Simulation summary

- BeTm₂B₃C₂ [No. 26]: r²SCAN mean linear thermal expansion coefficient at 300 K within the full quasi-harmonic approximation (r2SCAN) 6.7 ppm/K, minimum eigenvalue of the thermal expansion tensor at T = 300 K calculated with r2SCAN 2.2 ppm/K, maximum coefficient of linear thermal expansion in any direction at 300 K (r2SCAN) 11.8 ppm/K
- AlCoO₃ [No. 161]: r²SCAN mean linear thermal expansion coefficient at 300 K within the full quasi-harmonic approximation (r2SCAN) 5.1 ppm/K, absolute ratio of negative- to positive-Grüneisen mode contributions to thermal expansion at 300 K, calculated with r²SCAN 0.00 %, phonon thermal conductivity divided by linear expansion coefficient at 300 K from r2SCAN 12.11 MW/m
- Al₃WTiHf₂ [No. 183]: r²SCAN mean linear thermal expansion coefficient at 300 K within the full quasi-harmonic approximation (r2SCAN) 8.0 ppm/K, absolute ratio of negative- to positive-Grüneisen mode contributions to thermal expansion at 300 K, calculated with r²SCAN 0.00 %
- Sn₂ZrO₆ [No. 65]: r²SCAN mean linear thermal expansion coefficient at 300 K within the full quasi-harmonic approximation (r2SCAN) 3.2 ppm/K, absolute ratio of negative- to positive-Grüneisen mode contributions to thermal expansion at 300 K, calculated with r²SCAN 21 %, phonon thermal conductivity divided by linear expansion coefficient at 300 K from r2SCAN 7.80 MW/m
- Al₆Ga₆MgSm₄ [No. 229]: r²SCAN mean linear thermal expansion coefficient at 300 K within the full quasi-harmonic approximation (r2SCAN) 16.3 ppm/K, absolute ratio of negative- to positive-Grüneisen mode contributions to thermal expansion at 300 K, calculated with r²SCAN 0.00 %, high-temperature limit of αK_T calculated with r²SCAN 3.41 MPa/K
- NiS (nickel sulphide) [No. 225]: r²SCAN mean linear thermal expansion coefficient at 300 K within the full quasi-harmonic approximation (r2SCAN) 8.1 ppm/K, absolute ratio of negative- to positive-Grüneisen mode contributions to thermal expansion at 300 K, calculated with r²SCAN 13 %, r2SCAN-estimated thermal pressure coefficient αK_T at high temperature 1.06 MPa/K [experiment: NiS (R3m): linear thermal expansion coefficient 14.5 10⁻⁶/K (295 K)]
- Zn₃Cd₃Nd₂Ge₃ [No. 189]: r²SCAN mean linear thermal expansion coefficient at 300 K within the full quasi-harmonic approximation (r2SCAN) 18.4 ppm/K, absolute ratio of negative- to positive-Grüneisen mode contributions to thermal expansion at 300 K, calculated with r²SCAN 0.00 %, Young's modulus times the square of the r2SCAN mean linear thermal expansion coefficient at 300 K 34.3 J/(m³ K²)
- rhombohedral graphite (carbon): r2SCAN+rVV10 mean linear thermal expansion coefficient at 300 K within the full quasi-harmonic approximation (r2SCAN) 9.4 ppm/K, absolute ratio of negative- to positive-Grüneisen mode contributions to thermal expansion at 300 K, calculated with r²SCAN 0.00 %, Eα² at 300 K (Young's modulus E, mean linear CTE α from dispersion-corrected r2SCAN) 20.1 J/(m³ K²) [experiment: C (phase not stated): linear thermal expansion coefficient 1 10⁻⁶/K]
- CdCo₂Ti₃ [No. 227]: r²SCAN mean linear thermal expansion coefficient at 300 K within the full quasi-harmonic approximation (r2SCAN) 10.5 ppm/K, absolute ratio of negative- to positive-Grüneisen mode contributions to thermal expansion at 300 K, calculated with r²SCAN 0.00 %, r2SCAN-estimated thermal pressure coefficient αK_T at high temperature 4.24 MPa/K
- orthorhombic CoTe2 [Pnnm]: r²SCAN mean linear thermal expansion coefficient at 300 K within the full quasi-harmonic approximation (r2SCAN) 13.6 ppm/K, absolute ratio of negative- to positive-Grüneisen mode contributions to thermal expansion at 300 K, calculated with r²SCAN 0.00 %, abs(mean αL − 21 × 10⁻⁶/K) at 300 K (r²SCAN) 8.4 ppm/K
- Co₁₆Zr₃Lu₅ [No. 215]: r²SCAN mean linear thermal expansion coefficient at 300 K within the full quasi-harmonic approximation (r2SCAN) 15.0 ppm/K, absolute ratio of negative- to positive-Grüneisen mode contributions to thermal expansion at 300 K, calculated with r²SCAN 0.00 %
- SnNi₄Mg₂Sb [No. 123]: r²SCAN mean linear thermal expansion coefficient at 300 K within the full quasi-harmonic approximation (r2SCAN) 20.7 ppm/K, absolute ratio of negative- to positive-Grüneisen mode contributions to thermal expansion at 300 K, calculated with r²SCAN 0.00 %